- TiCsICl2 (P4/mmm, No. 123), [100] axis strained uniaxially by -2.25%: r2SCAN density of states within about 0.2 eV of the Fermi level 0.312 states/eV per atom, spin polarisation near the Fermi level 100 %, largest spin moment on one atom 1.519 μB
- Pt7Ni (P2/m), +2% biaxial strain in the (001) plane: PBEsol density of states within about 0.2 eV of the Fermi level 1.724 states/eV per atom, spin polarisation near the Fermi level -18.28 %, largest spin moment on one atom 0.755 μB, energy relative to the unstrained cell 13.48 meV/atom, mean in-plane stress, positive in tension 7.105 GPa
- Ag2Au2PdSb (P-4m2, No. 115), +4.5% shear deformation between [110] and [001]: PBEsol density of states within about 0.2 eV of the Fermi level 0.415 states/eV per atom
- AlCo2Ti (P4/mmm, No. 123): RPBE density of states within about 0.2 eV of the Fermi level 0.438 states/eV per atom, mean Fermi velocity 3.401 10⁵ m/s, spin polarisation near the Fermi level 71.96 %, largest spin moment on one atom 0.668 μB [lab value: AlCo2Ti (Fm-3m): ordered moment = 0.35 μB (for Co)]